Calculated properties

Crystal & Symmetry & System & Theory & Mean atomic volume [Å³/atom] & observed \\
\hline
CaCdH2O2F2 & Pm & - & r2SCAN & 11.8 & - \\
CuHfP2 & P4/nmm & - & vdW-DF-cx & 14.6 & - \\
CuIrSc2 & Immm & - & PET-OMat-S (machine-learned potential) & 17.0 & - \\
CaSb2SnZn & Cmc2_1 & - & HSE03 & 28.1 & - \\
CuZnIn & F-43m & - & LDA & 16.9 & - \\
MgN4Si2Zn & I-4 & - & PET-OMAD-S+D3(BJ) (machine-learned potential) & 10.2 & - \\
tetragonal silver indium sulfide & - & - & LDA & 23.3 & volume 24.16 Å³/atom (diffraction) \\
CaO2Sb2Sc2Sr & Pmm2 & - & r²SCAN+rVV10 & 24.2 & - \\
TaCuPtPd & I-4m2 & - & PBEsol & 14.5 & - \\
ZnAlBS4 & I-4 & - & LDA+U & 17.6 & - \\
As2IrRuSr & I-4m2 & - & PBEsol & 19.5 & - \\
MoNb2P4Ta & P3m1 & - & HSE06 & 15.2 & - \\
CuTa2W2 & I4/mmm & - & optB86b-vdW & 15.9 & - \\
ReV & Pm-3m & - & r2SCAN & 13.8 & - \\
Mo3Ru & Immm & - & PET-OMAD-S (machine-learned potential) & 14.9 & - \\
F3Na2Rb & Immm & - & CAM-B3LYP & 16.0 & - \\
AgAuCs2S4Ti & C222 & - & HISS+SOC & 27.9 & - \\
TaV & P4/mmm & 3 + 3 superlattice & vdW-DF3-opt2 & 15.6 & - \\
HfO7Si2V & C2 & - & AM05 & 11.5 & - \\
Al2IrRu2Ti & Cmmm & - & optB88-vdW & 14.1 & - \\
Ge9Si & Cm & - & MACE-MPA-0 (machine-learned potential) & 23.0 & - \\
pentalithium gallate & P2/m & - & r2SCAN & 8.2 & Li5GaO4 (Pbca): volume 9.60 Å³/atom (diffraction) \\
Mg2Si & Fm-3m & +3% biaxial strain in the (110) plane & PBEsol & 22.1 & unstrained Mg2Si (Fm-3m): volume 21.22 Å³/atom (diffraction) \\
BiCo4Ga2Nb4Sb & I-4 & - & PET-OMat-S (machine-learned potential) & 17.0 & - \\
Mg2NiCu & Fm-3m & - & LDA & 13.7 & - \\
InLu & P4/mmm & - & r²SCAN+SOC & 24.5 & - \\
CuF4Mg & P2_1/c & - & PBEsol & 11.2 & - \\
In4O8Sn & C2/m & - & r2SCAN & 14.4 & - \\
Cs5F4I & C2/m & - & HSE06 & 35.4 & - \\
Rb2As2Cl3F5 & P1 & - & PET-MAD-S 1.6 (machine-learned potential) & 25.7 & - \\
Co2NiP6Si3 & C2 & - & PBEsol & 16.3 & - \\
LaO2 & C2/m & - & LDA & 14.7 & - \\